According to RPBE, Ta4CN3 [P63/mmc] (compare: mixture) has a RPBE equilibrium volume of 11.14 Å3/atom and a RPBE formation energy of -0.829 eV atom⁻¹.
According to RPBE, LuFe2SiC [Cmcm] (compare: elements) has a RPBE equilibrium volume of 13.08 Å3/atom, a RPBE formation energy of -0.475 eV atom⁻¹ and a maximum local magnetic moment (RPBE) of 0.71 Bohr magnetons.
According to RPBE, CaHf7S12 [C2/m] (compare: mixture) has a RPBE equilibrium volume of 22.38 Å3/atom and a RPBE formation energy of -1.519 eV atom⁻¹.
At the RPBE level, RbBa4O4 [I4/m] (compare: mixture) shows a RPBE equilibrium volume of 26.75 Å3/atom, a RPBE formation energy of -1.991 eV atom⁻¹ and a maximum local magnetic moment (RPBE) of 0.05 Bohr magnetons.
At the RPBE level, Cu3VO4 [I-42m] (compare: mixture) shows a RPBE equilibrium volume of 12.39 Å3/atom and a RPBE formation energy of -1.074 eV atom⁻¹.
According to RPBE, Sc16Ge11Te [P-4] (compare: mixture) has a RPBE equilibrium volume of 21.14 Å3/atom, a RPBE formation energy of -0.806 eV atom⁻¹ and a maximum local magnetic moment (RPBE) of 0.00 Bohr magnetons.
According to RPBE, ZrRhSb [Pnma] (compare: structure) has a RPBE equilibrium volume of 19.71 Å3/atom and a RPBE formation energy of -0.791 eV atom⁻¹.
According to RPBE, W4Mo4Re3Si22 [C2/m] (compare: mixture) has a RPBE equilibrium volume of 13.69 Å3/atom and a RPBE formation energy of -0.345 eV atom⁻¹.
At the RPBE level, IrPd2Al2Bi [P4/nmm] (compare: mixture) shows a RPBE equilibrium volume of 18.02 Å3/atom and a RPBE formation energy of -0.680 eV atom⁻¹.
At the RPBE level, ZnHfO3 [R-3c] (compare: mixture) shows a RPBE equilibrium volume of 12.45 Å3/atom and a RPBE formation energy of -2.420 eV atom⁻¹.
At the RPBE level, ScCo2As [Fm-3m] (compare: mixture) shows a RPBE equilibrium volume of 13.75 Å3/atom, a RPBE formation energy of -0.337 eV atom⁻¹ and a maximum local magnetic moment (RPBE) of 1.11 Bohr magnetons.
According to RPBE, Lu2Hf2N [P-3m1] (compare: mixture) has a RPBE equilibrium volume of 21.06 Å3/atom, a RPBE formation energy of -0.537 eV atom⁻¹ and a maximum local magnetic moment (RPBE) of 0.16 Bohr magnetons.
According to RPBE, Zr36Ni11N12Po [Pmm2] (compare: mixture) has a RPBE equilibrium volume of 16.86 Å3/atom and a RPBE formation energy of -0.872 eV atom⁻¹.
According to RPBE, Ir2PtGe7 [I4/mmm] (compare: mixture) has a RPBE equilibrium volume of 17.83 Å3/atom and a RPBE formation energy of -0.198 eV atom⁻¹.
At the RPBE level, TiNb10VB24 [P-6m2] (compare: mixture) shows a RPBE equilibrium volume of 9.24 Å3/atom, a RPBE formation energy of -0.741 eV atom⁻¹ and a maximum local magnetic moment (RPBE) of 0.00 Bohr magnetons.
At the RPBE level, NiTe3 [P-3m1] (compare: mixture) shows a RPBE equilibrium volume of 26.47 Å3/atom and a RPBE formation energy of -0.055 eV atom⁻¹.
Experimentally, PdSn (Pnma) has a volume of 18.74 Å³/atom (diffraction). At the RPBE level, orthorhombic PdSn (compare: mixture) shows a RPBE equilibrium volume of 20.53 Å3/atom and a RPBE formation energy of -0.487 eV atom⁻¹.
Measurements on Tb2FeSi2 (C2/m) find a volume of 19.24 Å³/atom (diffraction). According to RPBE, Tb2FeSi2 [C2/m] (compare: elements) (remark: 4f levels left out) has a RPBE equilibrium volume of 19.88 Å3/atom and a RPBE formation energy of -0.661 eV atom⁻¹.
At the RPBE level, Y3Co8Ge [P63/mmc] (compare: mixture) shows a RPBE equilibrium volume of 15.26 Å3/atom, a RPBE formation energy of -0.223 eV atom⁻¹ and a maximum local magnetic moment (RPBE) of 1.60 Bohr magnetons.
According to RPBE, Ho3Ni6Ge2 [Im-3m] (compare: mixture) (remark: 4f levels left out) has a RPBE equilibrium volume of 16.18 Å3/atom and a RPBE formation energy of -0.569 eV atom⁻¹.
At the RPBE level, Ag8Ru8O27 [C222] (compare: elements) shows a RPBE equilibrium volume of 12.63 Å3/atom, a RPBE formation energy of -0.467 eV atom⁻¹ and a maximum local magnetic moment (RPBE) of 0.00 Bohr magnetons.
At the RPBE level, Fe2TiAl [Fm-3m] (compare: mixture) shows a RPBE equilibrium volume of 12.66 Å3/atom, a RPBE formation energy of -0.410 eV atom⁻¹ and a maximum local magnetic moment (RPBE) of 0.66 Bohr magnetons.
At the RPBE level, LaCeO2 [P-6m2] (compare: mixture) shows a RPBE equilibrium volume of 20.17 Å3/atom, a RPBE formation energy of -2.580 eV atom⁻¹ and a maximum local magnetic moment (RPBE) of 0.98 Bohr magnetons.
At the RPBE level, K2Ba5F12 [R-3m] (compare: mixture) shows a RPBE equilibrium volume of 22.39 Å3/atom and a RPBE formation energy of -3.530 eV atom⁻¹.
According to RPBE, Os3Ir2ZnSi4 [R-3m] (compare: mixture) has a RPBE equilibrium volume of 13.34 Å3/atom and a RPBE formation energy of -0.319 eV atom⁻¹.
At the RPBE level, Ba3Nb8HO13 [Cmmm] (compare: mixture) shows a RPBE equilibrium volume of 13.85 Å3/atom and a RPBE formation energy of -2.194 eV atom⁻¹.
According to RPBE, BaSc6In7Te14 [R-3] (compare: mixture) has a RPBE equilibrium volume of 33.87 Å3/atom and a RPBE formation energy of -0.860 eV atom⁻¹.
According to RPBE, Cs2Ba4CuZn4Ge4Si25 [I-4] (compare: mixture) has a RPBE equilibrium volume of 22.60 Å3/atom and a RPBE formation energy of -0.144 eV atom⁻¹.
At the RPBE level, Sc6FePd2 [P-62m] (compare: mixture) shows a RPBE equilibrium volume of 20.79 Å3/atom, a RPBE formation energy of -0.416 eV atom⁻¹ and a maximum local magnetic moment (RPBE) of 1.00 Bohr magnetons.
At the RPBE level, Fe7Co11 [Cmmm] (compare: mixture) shows a RPBE equilibrium volume of 11.73 Å3/atom, a RPBE formation energy of -0.032 eV atom⁻¹ and a maximum local magnetic moment (RPBE) of 2.84 Bohr magnetons.
According to RPBE, Nb13Co11Ge12 [Pm] (compare: mixture) has a RPBE equilibrium volume of 14.79 Å3/atom, a RPBE formation energy of -0.395 eV atom⁻¹ and a maximum local magnetic moment (RPBE) of 0.00 Bohr magnetons.
At the RPBE level, ordered KHf0.75Ti2.25N4 [Pm] (compare: mixture) shows a RPBE equilibrium volume of 12.24 Å3/atom and a RPBE formation energy of -1.127 eV atom⁻¹.